tetragonal K2CeCoO4 (#82); HSE; calculated smallest direct gap 2.84 eV
cubic K2NaMoF6 (#225); HSE; calculated smallest direct gap 4.49 eV
rhombohedral KNa2NpF6 (#146); HSE; calculated smallest direct gap 3.16 eV
Sr3Ca5Te8 (R-3m); HSE; calculated smallest direct gap 2.32 eV; calculated energy gap including spin-orbit interaction 2.02 eV; calculated SOC-corrected minimum direct gap 2.02 eV
orthorhombic Sr4GaON3 (#61); HSE; calculated smallest direct gap 2.29 eV; calculated energy gap including spin-orbit interaction 2.27 eV
trigonal NaCuCdS2 (#156); HSE; calculated smallest direct gap 1.23 eV; calculated energy gap including spin-orbit interaction 1.18 eV
triclinic Fe10O9F11 (#1); HSE; calculated smallest direct gap 1.74 eV
Ba8Cr3N8 (C2/m); HSE; calculated smallest direct gap 0.35 eV
monoclinic BePH (#12); HSE; calculated smallest direct gap 2.34 eV; calculated energy gap including spin-orbit interaction 2.27 eV
MnBr2 (R-3m); r2SCAN+U+rVV10; calculated smallest direct gap 3.67 eV; vs experimental value: MnBr2 (P-3m1): band gap 4.4 eV (film, 1 layer, 1.7 K, scanning tunnelling spectroscopy)
orthorhombic NaInBr4 (#19); HSE; calculated smallest direct gap 3.93 eV; calculated energy gap including spin-orbit interaction 3.79 eV; calculated SOC-corrected minimum direct gap 3.79 eV
triclinic V2OF5 (#1); HSE; calculated smallest direct gap 2.93 eV
NaCaCuF6 (P-31c); HSE; calculated smallest direct gap 4.29 eV
orthorhombic Na3CuO2 (#72); HSE; calculated smallest direct gap 2.70 eV; calculated energy gap including spin-orbit interaction 2.52 eV
Ba4OBr6 (P63mc); HSE; calculated smallest direct gap 5.78 eV; calculated energy gap including spin-orbit interaction 5.70 eV
RbLaPd2H6 (C2/c); HSE; calculated smallest direct gap 1.51 eV; calculated energy gap including spin-orbit interaction 1.48 eV
hexagonal LaF3 (lanthanum trifluoride) (#185); HSE; calculated smallest direct gap 9.78 eV; calculated energy gap including spin-orbit interaction 9.69 eV; calculated SOC-corrected minimum direct gap 9.69 eV; vs experimental value: LaF3 (P-3c1): band gap 10.0 eV (approximate), optical gap 10.1 eV (295 K, synchrotron VUV absorption edge)
monoclinic K2TiOs3O12 (#5); HSE; calculated smallest direct gap 0.93 eV
rhombohedral C12H24INaO6 (#148); HSE; calculated smallest direct gap 5.77 eV; calculated energy gap including spin-orbit interaction 5.46 eV; calculated SOC-corrected minimum direct gap 5.48 eV
monoclinic FeTe2O5Cl (#14); r2SCAN+U+rVV10; calculated smallest direct gap 2.43 eV; calculated energy gap including spin-orbit interaction 2.41 eV
KSO2Br (Pmmn); HSE; calculated smallest direct gap 2.70 eV; calculated energy gap including spin-orbit interaction 2.66 eV
rhombohedral Li2TlMnBr6 (#148); HSE; calculated smallest direct gap 1.56 eV; calculated energy gap including spin-orbit interaction 1.38 eV
trigonal SrRu2O6 (#162); HSE; calculated smallest direct gap 2.48 eV; vs experimental value: band gap 0.4 eV (single crystal, 10 K, Ru L3 RIXS)
tetragonal AgZnAsO4 (#82); HSE; calculated smallest direct gap 3.41 eV; calculated energy gap including spin-orbit interaction 2.74 eV
cubic Ba2FeScO6 (#225); HSE; calculated smallest direct gap 2.20 eV
rhombohedral LaMo3(BO3)4 (#155); HSE; calculated smallest direct gap 4.02 eV
CuInSiTe4 (I-4); r2SCAN+rVV10; calculated smallest direct gap 1.39 eV; calculated energy gap including spin-orbit interaction 1.04 eV
orthorhombic Mn2P4O13 (#20); HSE; calculated smallest direct gap 3.32 eV
triclinic As2Se3 (arsenic(III) selenide) (#2); HSE; calculated smallest direct gap 2.21 eV; calculated energy gap including spin-orbit interaction 1.88 eV; vs experimental value: As2Se3 (amorphous): optical gap 1.73 eV (optical absorption and reflectivity); As2Se3 (phase not stated): smallest direct gap 2.2 eV (single crystal, optical absorption and photoconduction)
C4H8N10O2 (P-1); HSE; calculated smallest direct gap 3.11 eV; calculated energy gap including spin-orbit interaction 3.11 eV
orthorhombic NaCa2Br5 (#63); HSE; calculated smallest direct gap 5.53 eV; calculated energy gap including spin-orbit interaction 5.47 eV
trigonal FeGaTeO6 (#163); r2SCAN+U; calculated smallest direct gap 2.40 eV; calculated energy gap including spin-orbit interaction 2.40 eV